Computed values

vdW-DF3-opt2 gives InSb₂S₄Cl in C2/m an atomic volume of 24.1 Å³ per atom. When it is measured, the volume is 24.32 Å³/atom (293 K, diffraction).